trigonal Ga2SeS in P3m1, -1% uniaxial deformation along [11-20] by PBE+D3(BJ) -> calculated smallest direct gap 1.082 eV
trigonal MgZnO2 in P3m1 by HSE06@PBE -> calculated smallest direct gap 3.292 eV [experiment: MgZnO2 (alloy, P63mc): band gap 4.5 eV (film)]
cubic cesium lead bromide, uniaxially strained by -2.4% along [111], zero transverse strain by PBE0 -> calculated smallest direct gap 2.832 eV
CuAu-type InGaP2 by DFT (LDA) -> calculated smallest direct gap 0.814 eV [experiment: Ga0.5In0.5P (alloy, F-43m): band gap 1.85 eV (direct)]
tetragonal Mg2SnSiAs4 in I-4, (110) in-plane biaxial strain of -3%, no out-of-plane cell relaxation by DFT-HSE06 -> calculated smallest direct gap 1.934 eV
rhombohedral germanium telluride, +0.5% uniaxial deformation along [11-20] by SCAN -> calculated smallest direct gap 0.485 eV
HfS2 (hafnium disulfide), isolated sheet by HSEsol -> calculated smallest direct gap 2.929 eV
tetragonal GeSc2Te4 in I-4m2 by DFT-PBE (remark: doubtful: the gap is so narrow that the bands may be crossed or inverted) -> calculated smallest direct gap 0.136 eV
trigonal CdZn3Te4 in P3m1, +1% uniaxial deformation along [0001] by PBE+D4 -> calculated smallest direct gap 0.853 eV
rhombohedral BaTiO3 in R3m, +2% uniaxial strain along [0001], other dimensions held by GW (G0W0 from LDA) -> calculated smallest direct gap 5.033 eV [experiment: unstrained BaTiO3 (P4mm): smallest direct gap 3.05 eV (298 K, optical absorption)]
chalcopyrite BeSnAs2, -0.5% uniaxial deformation along [110] by DFT-PBEsol -> calculated smallest direct gap 0.759 eV
orthorhombic BaSrTi2O6 (BST50) in Imm2 by DFT-PBE -> calculated smallest direct gap 2.168 eV [experiment: BaSrTi2O6 (alloy, Pm-3m): smallest direct gap 3.96 eV (film, optical transmittance)]
rhombohedral ScAlO3 (scandium aluminate) in R3c by B3LYP -> calculated smallest direct gap 6.922 eV
Li2TiTeO6 in R3 by DFT-r2SCAN -> calculated smallest direct gap 3.324 eV [experiment: Li2TiTeO6 (Pnn2): band gap 3.67 eV]
trigonal BaAlGeH in P3m1, uniaxially strained by -2.25% along [0001], zero transverse strain by GW (G0W0 from PBE) -> calculated smallest direct gap 1.442 eV
orthorhombic HfO2 (hafnium oxide) in Pca2_1, (010) in-plane biaxial strain of +2.4%, no out-of-plane cell relaxation by HSE06@PBE -> calculated smallest direct gap 6.488 eV [experiment: unstrained HfO2 (phase not stated): smallest direct gap 5.9 eV]
cubic MgZnAl4O8 in F-43m, (001)-plane biaxial strain: +2.4% by DFT-PBEsol -> calculated smallest direct gap 4.138 eV
orthorhombic Lu3NbO7 in Cmmm by HSE06@PBE -> calculated smallest direct gap 4.722 eV [experiment: Lu3NbO7 (alloy, Fm-3m): band gap 3.8 eV (absorption edge in optical transmission)]
rutile (titanium dioxide), -2.4% uniaxial deformation along [001] by PBE+D3(BJ)-ATM -> calculated smallest direct gap 1.921 eV [experiment: unstrained TiO2 (rutile, P42/mnm): smallest direct gap 3.2 eV]
tetragonal HfZr4O10 in I4/m by HSE06@PBE -> calculated smallest direct gap 5.686 eV
trigonal HfZrSe4 in P-3m1, (0001) in-plane biaxial strain of +2%, no out-of-plane cell relaxation by DFT-HSE06 -> calculated smallest direct gap 1.636 eV
cubic PbTiO3 in Pm-3m by DFT-r2SCAN -> calculated smallest direct gap 1.942 eV
tetragonal Mg6N2PSb in P4/mmm, -1.2% uniaxial deformation along [110] by WC -> calculated smallest direct gap 1.217 eV
rocksalt lead selenide by HSEsol -> calculated smallest direct gap 0.613 eV [experiment: smallest direct gap 0.29 eV (rocksalt, 300 K)]
TlRbSn2I6 in P4/mmm, on the lattice of CsRbSn2I6 by DFT-HSE06 -> calculated smallest direct gap 1.023 eV
tetragonal BaO (barium oxide) in P4/nmm by HSE06@PBE -> calculated smallest direct gap 4.980 eV [experiment: BaO (NaCl type, Fm-3m): smallest direct gap 3.98 eV (single crystal, 2 K, direct gap at X point)]
27R-SiC in R3m, +2% uniaxial strain along [1-100] by DFT (LDA) -> calculated smallest direct gap 3.152 eV [experiment: unstrained SiC (cubic, F-43m): smallest direct gap 6.0 eV (300 K)]
trigonal GaAlAs2 in P3m1 by DFT-PBEsol -> calculated smallest direct gap 0.932 eV
GeSi3O8 in P-4, +1.5% biaxial strain in the (001) plane, other dimensions held by PW91 -> calculated smallest direct gap 4.993 eV
Pb2ZrSnSe6 in Cm by GW (G0W0 from PBE) -> calculated smallest direct gap 1.583 eV
InTe in P63/mmc, on the lattice of InSe by HSEsol -> calculated smallest direct gap 1.746 eV [experiment: unstrained InTe (tetragonal TlSe-type, I4/mcm): band gap 0.4 eV (77 K, scanning tunnelling spectroscopy)]
Pb2HfTiO6 in P4/mmm by HSE03 -> calculated smallest direct gap 2.611 eV